Formula	Space group	System	expt.	Method	Remark	Result
ZrPd6Zn	P4/mmm	neutral oxygen interstitial, 32-site supercell	-	DFT (r2SCAN)	-	density of states within about 0.4 eV of the Fermi level 0.519 states/eV per atom
Rb2MnF5	P4/mmm	-	ordered moment 3.3 μB (for Mn, neutron powder diffraction)	DFT (PBEsol)	-	largest spin moment on one atom 3.279 μB
SnSi6C	Cm	(010)-oriented surface, 7.3 Å slab	-	hybrid DFT (HSE06)	-	electron affinity 4.5 eV
Rb2VSe5	C2	(001)-oriented surface, 4.9 Å slab	-	r²SCAN+rVV10	not the ground state	electron affinity 2.8 eV
Nb8Sn3AuC4	Imm2	-	-	DFT (r2SCAN)	-	mean distance from Sn to its 12 nearest neighbours 3.101 Å
ordered Ta0.5Nb0.5Ru2Co	P4/mmm	neutral tantalum on the niobium site, 32-site supercell	-	r²SCAN+rVV10	-	density of states within about 0.4 eV of the Fermi level 1.004 states/eV per atom
Ba4PoI4	C2/m	-	-	PET-MAD-S 1.6 (machine-learned potential)	-	lowest optical phonon at the zone centre (negative if imaginary) 27.13 cm⁻¹
TiAgAl2	I-4m2	neutral silver on the aluminum site (site 1 of 2), 36-site supercell	-	r²SCAN+SOC	-	density of states within about 0.4 eV of the Fermi level 0.757 states/eV per atom
Hf2ZrSiC4	P3m1	(11-20) surface, 8.7 Å film	-	PET-OMat-S (machine-learned potential)	-	surface energy 1.5 J/m²
AgSn5	Fmmm	-	-	DFT (r2SCAN)	doubtful: it relaxed to a cell whose proportions differ from the given one's by over 8%	density of states within about 0.4 eV of the Fermi level 0.422 states/eV per atom
ordered MoS0.5Se0.5Te	Cm	ultrathin sheet, 2 monolayers	-	r²SCAN+D3(BJ)	doubtful	electron affinity 4.1 eV
Sc3Cu4Sn2	P31m	copper-site iron (9-fold site), site fraction 1/12	-	DFT (PBEsol)	-	density of states within about 0.4 eV of the Fermi level 0.671 states/eV per atom; spin polarisation near the Fermi level -10.26 %; net spin moment of the cell 2.76 μB; largest spin moment on one atom 2.195 μB